(NH4)2Co(H2P2O7)2·2H2O (P-1): theory against experiment

Volume: calculated: r2SCAN+U+rVV10 9.11 Å³/atom | lab: 9.77 Å³/atom (301 K, diffraction)